First-principles data

Mo2K2O7 (space group P-1) | PBE0 | volume 16.5 Å³/atom [expt.: volume 15.79 Å³/atom (diffraction)]
Pd3Si (space group Pnma) | LAK | ΔH_f -0.53 eV per atom [expt.: formation enthalpy -252.3 kJ/mol]
CoLaGe3 (space group I4mm) | GGA-PBEsol | lattice constant a 4.302 Å | lattice constant c 9.786 Å [expt.: a = 4.35, c = 9.868 Å (diffraction)]
CaAlSiN3 (space group Cc) | rVV10 | volume 12.0 Å³/atom
MnIrSn (space group F-43m) | optB88-vdW | volume 19.3 Å³/atom [expt.: volume 19.69 Å³/atom (diffraction)]
Sn2Ir (space group Fm-3m) | revPBE | volume 22.5 Å³/atom [expt.: volume 21.22 Å³/atom (diffraction)]
sursassite Mn2Al3Si3O14H3 | GGA-PBE | C33 249 GPa | C44 51.5 GPa | C66 83.3 GPa
Er2CdS4 (space group Fd-3m), on the r2SCAN structure | G₀W₀@HSE06 (remark: 4f levels left out) | calculated bandgap energy 2.96 eV [expt.: optical gap 1.8 eV (spinel, approximate, optical absorption)]
NiAs-type SnAu | GGA-PBEsol | volume 22.6 Å³/atom [expt.: volume 22.35 Å³/atom (diffraction)]
cubic SrF2 (space group Fm-3m) | BEEF-vdW | ΔH_f -4.11 eV per atom [expt.: formation enthalpy -1216.3 kJ/mol (298 K)]
cubic MnTlCl3 | HSEsol | bulk elastic modulus 40 GPa
LBO (LiB3O5) | PET-MAD (a learned potential that was trained on r2SCAN), at its own relaxed structure and not DFT's | volume 8.9 Å³/atom [expt.: volume 8.91 Å³/atom (273 K, diffraction)]